First-principles data

According to MACE-MPA-0 (machine-learned potential), Sc4InN5 (R-3m) (+1% biaxial strain in the (0001) plane) has an average volume per atom of 12.0 Å3/atom.
At the r2SCAN+D4 level, Te-I (-1% axial strain in the [1-100] direction) shows an average volume per atom of 34.7 Å3/atom. Measurements on unstrained Te (P3121) find a volume of 34.00 Å³/atom (diffraction).